Compound, Space group, Method, Result, measured
PuLiSe₂, No. 166, r²SCAN shifted to the HSE06 gap, refractive index at long wavelengths 2.51; electronic permittivity 6.28; refractive index at 589 nm 2.82; birefringence at long wavelengths 0.277; birefringence at 589 nm 0.515; onset of direct absorption at 1 per μm 2.28 eV, -
SmCe₂Na₃S₆, No. 12, r²SCAN shifted to the HSE06 gap, refractive index at long wavelengths 2.07; electronic permittivity 4.28; refractive index at 589 nm 2.13; birefringence at long wavelengths 0.112; birefringence at 589 nm 0.132; Abbe number 20, -
LuInBr6, C2, r²SCAN+rVV10 shifted to the HSE06 gap, refractive index at long wavelengths 1.95; electronic permittivity 3.80; refractive index at 589 nm 2.01; birefringence at long wavelengths 0.033; birefringence at 589 nm 0.042; Abbe number 22, -
TaBi₂YO₇, No. 74, r²SCAN shifted to the HSE06 gap+SOC, refractive index at long wavelengths 2.41; electronic permittivity 5.79; refractive index at 589 nm 2.55; birefringence at long wavelengths 0.075; birefringence at 589 nm 0.081; Abbe number 12, -
Pb₂BaF₆, No. 12, r²SCAN shifted to the HSE06 gap+SOC, refractive index at long wavelengths 1.63; electronic permittivity 2.65; refractive index at 589 nm 1.66; birefringence at long wavelengths 0.027; birefringence at 589 nm 0.029; Abbe number 31, -
2H delafossite silver cobalt oxide, -, r²SCAN+U shifted to the HSE06 gap, refractive index at long wavelengths 2.67; electronic permittivity 7.14; refractive index at 589 nm 2.87; birefringence at long wavelengths 0.125; birefringence at 589 nm 0.147; Abbe number 11, -
CrSeS, No. 164, r²SCAN+rVV10 shifted to the HSE06 gap, refractive index at long wavelengths 4.52; electronic permittivity 20.4; refractive index at 589 nm 4.27; birefringence at long wavelengths 1.991; birefringence at 589 nm 1.440; onset of direct absorption at 1 per μm 0.76 eV, -
gallium selenide (GaSe), No. 187, r²SCAN+rVV10 shifted to the HSE06 gap, refractive index at long wavelengths 2.68; electronic permittivity 7.16; refractive index at 589 nm 2.90; birefringence at long wavelengths 0.051; birefringence at 589 nm 0.030; onset of direct absorption at 1 per μm 2.10 eV, "refractive index = 2.506 (at 1000 nm, along c, Mueller-matrix imaging ellipsometry), electronic permittivity = 7.45 (in the basal plane, infrared channel spectra), size of the birefringence = 0.34"
Ba2SeS, R-3m, r²SCAN+rVV10 shifted to the HSE06 gap, refractive index at long wavelengths 2.15; electronic permittivity 4.60; refractive index at 589 nm 2.26; birefringence at long wavelengths 0.002; birefringence at 589 nm 0.001; Abbe number 12, -
Ba2NdWO6, C2/m, r²SCAN+U shifted to the HSE06 gap, refractive index at long wavelengths 2.19; electronic permittivity 4.81; refractive index at 589 nm 2.32; birefringence at long wavelengths 0.037; birefringence at 589 nm 0.131; onset of direct absorption at 1 per μm 2.50 eV, -
AgFeS2, I-42d, r²SCAN shifted to the HSE06 gap, refractive index at long wavelengths 3.00; electronic permittivity 9.03; refractive index at 589 nm 4.22; birefringence at long wavelengths 0.002; birefringence at 589 nm 0.233; onset of direct absorption at 1 per μm 2.12 eV, -
LiTiNiAl, F-43m, r²SCAN shifted to the HSE06 gap, refractive index at long wavelengths 4.66; electronic permittivity 21.7; refractive index at 589 nm 4.40; onset of direct absorption at 1 per μm 1.53 eV; calculated onset above band gap 0.43 eV; onset of direct absorption at 10 per μm 1.55 eV, -
Tl2PuF6, P42/mnm, r²SCAN shifted to the HSE06 gap, refractive index at long wavelengths 1.61; electronic permittivity 2.59; refractive index at 589 nm 1.63; birefringence at long wavelengths 0.024; birefringence at 589 nm 0.024; Abbe number 37, -
TaLiTe₃O₁₂, No. 1, r²SCAN shifted to the HSE06 gap, refractive index at long wavelengths 2.04; electronic permittivity 4.15; refractive index at 589 nm 2.09; birefringence at long wavelengths 0.027; birefringence at 589 nm 0.036; Abbe number 24, -
K4Er3TmTe8, R-3m, r²SCAN+rVV10 shifted to the HSE06 gap, refractive index at long wavelengths 2.49; electronic permittivity 6.22; refractive index at 589 nm 2.77; birefringence at long wavelengths 0.167; birefringence at 589 nm 0.295; onset of direct absorption at 1 per μm 2.98 eV, -
Bi₃PoCl₇, No. 156, r²SCAN+rVV10 shifted to the HSE06 gap, refractive index at long wavelengths 2.32; electronic permittivity 5.38; refractive index at 589 nm 2.50; birefringence at long wavelengths 0.050; birefringence at 589 nm 0.071; Abbe number 9.1, -